DFT results

Within DFT-PBE, trigonal Cd6S4SeTe (space group P3m1) is found to have an average volume per atom of 28.3 Å³/atom.
SrPbTi2O6 (space group Amm2) was studied in DFT-PBEsol, where its average volume per atom equals 12.1 Å³/atom.
In experiments on unstrained BeO (P63mc), the band gap is 10.4 eV. Within HSE06@PBE, wurtzite BeO (space group P63mc) (-1% biaxial strain in the (0001) plane) is found to have a computed minimum direct band gap of 9.681 eV.
Within SCAN, trigonal GaBNP (space group P3m1) is found to have a computed minimum direct band gap of 0.767 eV.
NbSb2 (space group C2/m) (-1.2% biaxial strain in the (010) plane) was studied in DFT-r2SCAN (remark: doubtful), where its density of electronic states g(E) within roughly 0.2 eV on either side of the Fermi level equals 0.134 states/eV per atom.
SbBP2 (space group P-4m2) was studied in DFT-PBE, where its crystal density equals 4.422 g/cc, its mean NN distance equals 2.209 angstrom, its unit cell dimension a equals 3.129 angstrom, its c equals 7.463 angstrom and its mean Sb-site bond distance (CN = 4) equals 3.026 angstrom.
In experiments on unstrained In6PtGe2O9 (Fm-3m), the volume is 14.14 Å³/atom (293 K, diffraction). cubic In6PtGe2O9 (space group Fm-3m) ((001) biaxial strain, ε = +0.5%) was studied in SevenNet-l3i5 (machine-learned potential), where its average volume per atom equals 15.0 Å³/atom.
A nanosheet of ordered Hf0.5Zr0.5Se3 (biaxially strained in plane by +3%) was studied in DFT-r2SCAN (remark: doubtful), where its CBM depth below vacuum equals 4.82 eV.
Within DFT-r2SCAN, trigonal Cs2Mn2Ge2O7 (space group P-31m) is found to have a magnetization M of 0.00 μB per atom.
In2B5AlN8 (space group P3m1) (+1% biaxial strain in the (0001) plane) was studied in MACE-MPA-0 (machine-learned potential), where its average volume per atom equals 8.7 Å³/atom.
trigonal Zr3Si5C8 (space group P3m1) (uniaxial strain ∥ [0001]: +2%, transverse dimensions constant) was studied in DFT-PBE, where its mean NN distance equals 1.976 angstrom, its minimum distance from C to its nearest neighbors equals 1.892 angstrom and its longest C bond length in the first coordination shell equals 2.127 angstrom.
hexagonal ordered Hf0.5Ti0.5N (space group P-6m2) was studied in DFT (LDA) (remark: doubtful: it includes the strain energy of another functional's geometry), where its formation enthalpy equals -2.06 eV/atom.